DFT results

| Compound | Space group | System | Method | Remark | Result | lab value |
|---|---|---|---|---|---|---|
| cubic perovskite ZrBaO3 | - | (001)-plane biaxial strain: -0.75% | LDA | - | density 6.446 g/cm³; mean distance to the nearest neighbour 2.241 Å; shortest distance from Zr to its first shell of neighbours 2.065 Å; longest distance from Zr to its first shell of neighbours 2.088 Å; strain normal to the (001) plane 0.387 % | unstrained ZrBaO3 (cubic perovskite, Pm-3m): density 6.24 g/cm³ |
| AuPt | Imma | - | PBEsol | - | density 20.31 g/cm³; mean distance to the nearest neighbour 2.824 Å; lattice constant a 5.662 Å; lattice constant b 7.932 Å; lattice constant c 5.709 Å | - |
| AuPt2Fe | P4/mmm | - | PBEsol | not the ground state | density 17.98 g/cm³; mean distance to the nearest neighbour 2.745 Å; lattice constant a 3.942 Å; lattice constant c 3.822 Å; mean distance from the Au site to its 12 nearest neighbours 2.759 Å | - |
| In2GeSnO7 | Cm | - | PBEsol | - | density 5.823 g/cm³; mean distance to the nearest neighbour 1.892 Å; lattice constant a 6.647 Å; lattice constant b 8.962 Å; lattice constant c 5.194 Å; β of the conventional cell 100.8 ° | - |
| VPbO3 | P4mm | collinear AFM, moments changing sign from one (110) plane to the next | PBE+D3(BJ) | - | density 7.455 g/cm³; mean distance to the nearest neighbour 1.942 Å | - |
| fluorite-type Al2Pt | Fm-3m | - | r2SCAN | - | density 8.050 g/cm³; mean distance to the nearest neighbour 2.555 Å; lattice constant a 5.901 Å; mean distance from the Pt site to its 8 nearest neighbours 2.555 Å | density 7.963 g/cm³ (X-ray), a = 5.922 Å (cubic) |
| T2-Nb5B2Si | - | - | PBEsol | - | density 7.674 g/cm³; mean distance to the nearest neighbour 2.335 Å; lattice constant a 6.204 Å; lattice constant c 11.56 Å; mean distance from the Nb site to its first shell of neighbours 2.660 Å | - |
| beta-Sn3N4 | - | - | LDA | - | density 6.027 g/cm³; mean distance to the nearest neighbour 2.016 Å; lattice constant a 8.766 Å; lattice constant c 3.413 Å; mean distance from the Sn site to its 4 nearest neighbours 2.027 Å | Sn3N4 (γ, spinel, Fd-3m): density 7.42 g/cm³ |
| K4Sb3 | Cmcm | - | PBE | - | density 2.990 g/cm³; mean distance to the nearest neighbour 3.300 Å; lattice constant a 5.440 Å; lattice constant b 12.49 Å; lattice constant c 17.05 Å; mean distance from the Sb site to its first shell of neighbours 2.827 Å | - |
| La2BeSb2S | P-6m2 | - | r2SCAN | - | density 4.465 g/cm³; mean distance to the nearest neighbour 2.708 Å; lattice constant a 4.545 Å; lattice constant c 11.69 Å; mean distance from the S site to its 6 nearest neighbours 3.239 Å | - |
| MoReO6 | P4mm | - | PBE | - | density 5.706 g/cm³; lattice constant a 5.346 Å | - |
| Mo3NbS4Se4 | P3m1 | - | PBE+D3(BJ) | - | density 6.077 g/cm³; mean distance to the nearest neighbour 2.459 Å; lattice constant a 3.247 Å; lattice constant c 24.69 Å; mean distance from the Nb site to its 6 nearest neighbours 2.507 Å | - |
| orthorhombic NiGe | - | - | PBEsol | - | density 8.331 g/cm³; mean distance to the nearest neighbour 2.322 Å; lattice constant a 5.316 Å; lattice constant b 3.436 Å; lattice constant c 5.733 Å; mean distance from the Ni site to its 6 nearest neighbours 2.405 Å | a = 5.4, b = 3.45, c = 5.85 Å (powder, X-ray diffraction, on the paper's own axes) |
| tiemannite (HgSe) | - | - | PBEsol | - | density 7.998 g/cm³; mean distance to the nearest neighbour 2.661 Å; lattice constant a 6.146 Å; mean distance from the Se site to its 4 nearest neighbours 2.661 Å | density 8.266 g/cm³ (tiemannite), a = 6.082 Å (298 K) |
| Heusler SnNi2Li | - | - | PBE | - | density 7.440 g/cm³; mean distance to the nearest neighbour 2.602 Å; lattice constant a 6.009 Å; mean distance from the Li site to its 8 nearest neighbours 2.602 Å | a = 5.963 Å (diffraction) |
| ordered SnS0.5Se1.5 | P-3m1 | P-3m1-ordered, unlike-pair fraction 12% | PBE+D3(BJ) | - | density 5.680 g/cm³; mean distance to the nearest neighbour 2.683 Å; lattice constant a 3.792 Å; lattice constant c 23.77 Å | - |
| TaZrHfN3 | P3m1 | - | PBE | - | density 11.85 g/cm³; mean distance to the nearest neighbour 2.240 Å; lattice constant a 3.198 Å; lattice constant c 15.60 Å; mean distance from the Ta site to its 6 nearest neighbours 2.219 Å | - |
| Sr2ZrSnO6 | P4/mmm | - | LDA | - | density 5.942 g/cm³; mean distance to the nearest neighbour 2.189 Å; lattice constant a 4.077 Å; lattice constant c 8.087 Å; mean distance from the Zr site to its 6 nearest neighbours 2.041 Å | - |
| CoCuSr2O6 | P4/mmm | - | PBEsol | - | density 5.923 g/cm³; mean distance to the nearest neighbour 2.032 Å; lattice constant a 3.812 Å; lattice constant c 7.597 Å; mean distance from the Cu site to its 6 nearest neighbours 1.929 Å | - |
| CGeSi4 | Imm2 | - | PBEsol | - | density 3.274 g/cm³; mean distance to the nearest neighbour 2.169 Å; lattice constant a 3.588 Å; lattice constant b 3.592 Å; lattice constant c 15.51 Å; mean distance from the C site to its 4 nearest neighbours 2.042 Å | - |
| InLi3 | Fm-3m | +1.5% axial strain in the [110] direction | PBE | - | density 3.046 g/cm³; mean distance to the nearest neighbour 2.875 Å; shortest distance from In to its first shell of neighbours 2.878 Å; longest distance from In to its first shell of neighbours 2.893 Å; mean transverse strain -0.355 % | - |
| AuHf2 | I4/mmm | - | PBEsol | - | density 15.54 g/cm³; mean distance to the nearest neighbour 2.935 Å; lattice constant a 3.207 Å; lattice constant c 11.51 Å; mean distance from the Au site to its 12 nearest neighbours 3.026 Å | a = 3.231, c = 11.606 Å (X-ray powder diffraction) |
| ordered Hf0.5Zr0.5N | P-3m1 | P-3m1-ordered, unlike-pair fraction 25% | PBE | - | density 10.38 g/cm³; mean distance to the nearest neighbour 2.278 Å | - |
| Mg14AlSb | P-6m2 | - | r2SCAN | - | density 2.308 g/cm³; mean distance to the nearest neighbour 3.090 Å; mean distance from the Al site to its 12 nearest neighbours 3.124 Å | - |